[mBJ] fluorite ZrO2, under 2.5 GPa pressure: CBM effective mass = 1.05 mₑ
[MACE-MPA-0 (machine-learned potential)] rock-salt YSe (Fm-3m), -3% biaxial strain in the (001) plane: wavenumber of the lowest-lying optical phonon at the Brillouin zone centre (negative if imaginary) = 161.7 cm⁻¹
[GGA-PBEsol] cubic C (Fd-3m, cubic): volume per atom = 5.6 Å^3/atom; vs experiment: volume 5.67 Å³/atom (323 K, diffraction)
[GGA-PBE] hexagonal SnO2 (P6_222, hexagonal): volume per atom = 23.3 Å^3/atom; vs experiment: SnO2 (P42/mnm): volume 11.92 Å³/atom (diffraction)
[r2SCAN+rVV10] hexagonal GaBAs2 (P-6m2, hexagonal): density = 4.201 g/cc, mean NN distance = 2.168 Å, length of lattice vector a = 3.756 Å, unit-cell parameter c = 7.456 Å, average distance from the As site to its 3 nearest neighbors = 2.168 Å
[HSE06 hybrid DFT] tetragonal TiSc2SrO6 (P4/mmm, tetragonal), same cell size and shape as SrAl2TiO6: computed Eg = 0.97 eV
[r2SCAN meta-GGA] triclinic Mo4SrBa3O16 (P1, triclinic), (010) plane strained biaxially by -0.75%: length of lattice vector a = 5.522 Å, cell parameter along the b axis = 7.448 Å, unit-cell parameter c = 10.73 Å, density = 4.897 g/cc, mean NN distance = 1.923 Å, minimum first-shell coordination distance d_min of Sr = 2.595 Å
[GGA-PBEsol] tetragonal InGa2C2 (I4/mmm, tetragonal): wavenumber of the lowest-lying optical phonon at the Brillouin zone centre (negative if imaginary) = 36.35 cm⁻¹
[r2SCAN meta-GGA] rhombohedral ScLaB2O6 (R-3, rhombohedral), ε_[11-20] = +0.75%, uniaxial (remark: doubtful): harmonic average of the effective mass of holes over crystal directions = 1.902 mₑ
[DFT-LDA] LaYAl2O6 (I-42m), at 16 GPa: computed lowest direct band-gap energy E_dir = 3.519 eV
[HSE06 hybrid DFT] PbSrTi2O6 (Amm2), on the lattice of BaSrTi2O6: computed lowest direct band-gap energy E_dir = 3.795 eV
[DFT-LDA] alpha-Sn (Fd-3m, cubic), (001) plane strained biaxially by -1.5%: density of electronic states g(E) within roughly 0.2 eV on either side of the Fermi level = 0.050 states/eV per atom, elastic strain energy = 3.195 meV atom⁻¹, average in-plane stress (tensile positive) = -1.043 GPa
[RPBE] alpha-V2O5 (Pmmn, orthorhombic), (100) plane strained biaxially by +1%: harmonic average of the effective mass of holes over crystal directions = 3.347 mₑ
[PET-OMat-S (machine-learned potential)] tetragonal AlW (P4/mmm, tetragonal): volume per atom = 15.5 Å^3/atom
[GGA-PBE] tetragonal NbZrCN (P4/mmm, tetragonal): density of electronic states g(E) within roughly 0.2 eV on either side of the Fermi level = 0.371 states/eV per atom, ⟨vF⟩ = 7.684 10⁵ m/s
[MEAM (force field)] Fe3Mn (R-3m) (remark: without LO-TO splitting): maximum zone-center phonon frequency (no LO-TO splitting) = 277 cm⁻¹